{"formula": "Ba2MnAs2O8", "sg": "C2/m", "xc": "PBE+U", "cell volume per atom [Å3/atom]": 18.4}
{"formula": "WReSe4", "sg": "P-6m2", "case": "at 6 GPa", "xc": "LDA", "DOS near EF (about ±0.2 eV) [states/eV per atom]": 0.549}
{"formula": "B2 LaMg", "sg": "Pm3̄m, No. 221", "case": "-0.5% biaxial strain in the (110) plane", "measured": "unstrained LaMg (Pm-3m): volume = 31.05 Å³/atom (diffraction)", "xc": "PET-OMAD-S (machine-learned potential)", "cell volume per atom [Å3/atom]": 29.8}
{"formula": "rock-salt LuTe", "xc": "PET-OMAD-S (machine-learned potential)", "second-order elastic constant C11 [GPa]": 147.5, "second-order elastic constant C12 [GPa]": 26.30, "second-order elastic constant C44 [GPa]": -17.07}
{"formula": "AlCGaO", "sg": "P3m1, No. 156", "case": "+1.2% uniaxial strain along [0001]", "xc": "LDA", "DOS near EF (about ±0.2 eV) [states/eV per atom]": 0.086}
{"formula": "HfSnS4", "sg": "Pmma", "xc": "r2SCAN", "E − E(I4̄m2 ordering) [meV per atom]": -1.803}
{"formula": "In2AsSb", "sg": "P3m1", "case": "at 4.5 GPa", "xc": "PET-OMAD-S (machine-learned potential)", "cell volume per atom [Å3/atom]": 28.9}
{"formula": "NbO₈Sc₂Ta", "sg": "I4̄, No. 82", "xc": "r2SCAN", "cell volume per atom [Å3/atom]": 10.9}
{"formula": "ZrSiO4", "sg": "I41/amd", "case": "-1.5% uniaxial strain along [110]", "measured": "unstrained ZrSiO4 (I41/amd): volume = 10.90 Å³/atom (diffraction)", "xc": "PET-MAD-S 1.6 (machine-learned potential)", "cell volume per atom [Å3/atom]": 10.9}
{"formula": "KLaO₆Ti₂", "sg": "Amm2, No. 38", "case": "on the lattice of KLaZr2O6", "xc": "PBE", "calculated band gap Eg [eV]": 2.38}
{"formula": "CdHgS₂", "sg": "Cm, No. 8", "case": "+1% uniaxial strain along [100]", "xc": "PBEsol", "cell volume per atom [Å3/atom]": 25.2}
{"formula": "Ti6Ni16Ge7", "sg": "Fm-3m", "case": "+1.2% biaxial strain in the (110) plane", "xc": "PET-MAD-S 1.6 (machine-learned potential)", "energy difference ΔE with respect to the unstrained lattice [meV per atom]": 3.340, "average of the two in-plane principal stresses (tension taken as positive) [GPa]": 3.541}
{"formula": "PtSeTe", "sg": "P3̄m1, No. 164", "case": "P-3m1 order with 50% unlike pairs", "xc": "optB88-vdW", "DOS near EF (about ±0.4 eV) [states/eV per atom]": 0.380}
{"formula": "AlN₄Sc₃", "sg": "C2/m, No. 12", "case": "-2.4% biaxial strain in the (001) plane", "xc": "r2SCAN", "energy difference ΔE with respect to the unstrained lattice [meV per atom]": 19.62, "average of the two in-plane principal stresses (tension taken as positive) [GPa]": -12.90}
{"formula": "O₄ScTa", "sg": "P4̄m2, No. 115", "xc": "r2SCAN", "directional harmonic mean hole mass ⟨1/mh*⟩⁻¹ [mₑ]": 1.299}
{"formula": "Pb₅SSeTe₃", "sg": "I4mm, No. 107", "case": "+1.6% uniaxial strain along [001]", "xc": "LDA", "energy difference ΔE with respect to the unstrained lattice [meV per atom]": 1.983, "uniaxial normal stress (compression negative) [GPa]": 1.192}